{"formula": "NbVAl6", "sg": "P4/mmm", "xc": "PET-MAD-S 1.6 (machine-learned potential)", "G_Hill [GPa]": 100.8, "E_Hill [GPa]": 238.5, "elastic stiffness c11 [GPa]": 234.4, "elastic stiffness c12 [GPa]": 101.9, "elastic stiffness c13 [GPa]": 45.17, "elastic stiffness c33 [GPa]": 273.8}
{"formula": "AgSn", "sg": "P2₁/m", "xc": "r²SCAN", "remark": "without LO-TO splitting", "highest Γ-point phonon frequency [cm-1]": 141}
{"formula": "silicon(IV) oxide", "sg": "C2", "xc": "Tersoff (force field)", "remark": "without LO-TO splitting", "highest Γ-point phonon frequency [cm-1]": 1238, "measured": "SiO2 (rutile (stishovite), P42/mnm): highest zone-centre phonon 967 cm⁻¹ (Raman scattering)"}
{"formula": "h-boron nitride", "case": "[11̄00]–[0001] shear strain: +1.5%", "xc": "rVV10", "frequency of the lowest Γ-point optical mode (negative values denote imaginary frequencies) [cm-1]": 46.48}